DFT results

Formula	Space group	Theory	Volume [Å³ per atom]	observed
CoSb$_{2}$O$_{6}$	P$\bar{3}$1m	DFT-r2SCAN	11.5	CoSb2O6 (P42/mnm): volume = 11.14 Å³/atom (diffraction)